Simulation summary

MoReS2Se2 (Cm) was studied in PBE+D3(BJ), where its density of electronic states g(E) within roughly 0.2 eV on either side of the Fermi level equals 0.411 states/eV per atom.
hexagonal Ni$_{4}$FeLa (P-6m2) (ε$_{biax}$ = +2.25% in the (0001) plane) was studied in PBE, where its density of electronic states g(E) within roughly 0.2 eV on either side of the Fermi level equals 0.933 states/eV per atom, its spin polarisation near the Fermi level equals -54.82 % and its maximum site-projected spin moment equals 2.632 μ_B. In the lab, unstrained Ni4FeLa (alloy, P6/mmm) shows an ordered moment of 2.11 μB (for Fe, 20 K, neutron powder diffraction).
hexagonal Zn$_{3}$B$_{2}$Ge$_{3}$C$_{2}$ (P-6m2) (using the Hg$_{3}$B$_{2}$Ge$_{3}$C$_{2}$ cell parameters) was studied in PBE (remark: doubtful), where its density of electronic states g(E) within roughly 0.2 eV on either side of the Fermi level equals 0.169 states/eV per atom.
trigonal MoW$_{2}$Nb$_{3}$ (P3m1) (+0.8% uniaxial strain parallel to [11-20]) was studied in revPBE, where its density of electronic states g(E) within roughly 0.2 eV on either side of the Fermi level equals 0.656 states/eV per atom.
monoclinic CrWB$_{8}$ (C2/m) was studied in r2SCAN+rVV10, where its density of electronic states g(E) within roughly 0.2 eV on either side of the Fermi level equals 0.101 states/eV per atom.
Within PBEsol, hexagonal ordered Zr$_{2}$In$_{0.5}$Al$_{0.5}$C (P-6m2) is found to have a density of electronic states g(E) within roughly 0.2 eV on either side of the Fermi level of 0.309 states/eV per atom.
orthorhombic ordered Hf$_{0.75}$Zr$_{0.25}$N (Cmmm) (+0.5% uniaxial strain parallel to [001]) was studied in PBE, where its density of electronic states g(E) within roughly 0.2 eV on either side of the Fermi level equals 0.325 states/eV per atom, its E$_{strained}$ − E$_{unstrained}$ equals 0.339 meV atom⁻¹ and its uniaxial stress (tension positive) equals 1.743 GPa.
Within optB88-vdW, trigonal NbSSe (P-3m1) is found to have a density of electronic states g(E) within roughly 0.2 eV on either side of the Fermi level of 0.944 states/eV per atom.
Within PBE, FeB (Pnma) is found to have a density of electronic states g(E) within roughly 0.2 eV on either side of the Fermi level of 0.746 states/eV per atom, a spin polarisation near the Fermi level of -67.21 % and a maximum site-projected spin moment of 1.276 μ_B. In experiments on it, the ordered moment is 1.1 μB (for Fe, 4 K, magnetisation).
Within LDA, a freestanding sheet of Ga$_{2}$SeTe$_{2}$ (using the Sb$_{2}$SeTe$_{2}$ cell parameters) (remark: doubtful) is found to have a density of electronic states g(E) within roughly 0.2 eV on either side of the Fermi level of 0.689 states/eV per atom.
HfTi3NbN5 (R3m) (+0.5% biaxial strain in the (0001) plane) was studied in PBE, where its density of electronic states g(E) within roughly 0.2 eV on either side of the Fermi level equals 0.420 states/eV per atom, its E$_{strained}$ − E$_{unstrained}$ equals 0.686 meV atom⁻¹ and its avg. in-plane stress (+ = tension) equals 2.323 GPa.
Within PBEsol, tetragonal NbRuSr$_{2}$O$_{6}$ (P4/mmm) is found to have a density of electronic states g(E) within roughly 0.2 eV on either side of the Fermi level of 0.270 states/eV per atom, a spin polarisation near the Fermi level of -28.37 % and a maximum site-projected spin moment of 0.809 μ_B.
rhombohedral Hg$_{3}$Ca$_{2}$Ge (R-3m) (+3% uniaxial strain parallel to [11-20]) was studied in SCAN, where its density of electronic states g(E) within roughly 0.2 eV on either side of the Fermi level equals 0.441 states/eV per atom.
Within RPBE, tetragonal Sc$_{2}$PBr (P4/mmm) is found to have a density of electronic states g(E) within roughly 0.2 eV on either side of the Fermi level of 1.231 states/eV per atom and a mean Fermi speed of 2.570 10⁵ m/s.
monoclinic AlMo$_{4}$Mg (C2/m) (ε$_{biax}$ = +2.4% in the (001) plane) was studied in revTPSS, where its density of electronic states g(E) within roughly 0.2 eV on either side of the Fermi level equals 0.752 states/eV per atom.
Within PBE, hexagonal MoTaS$_{4}$ (P-6m2) is found to have a density of electronic states g(E) within roughly 0.2 eV on either side of the Fermi level of 0.389 states/eV per atom.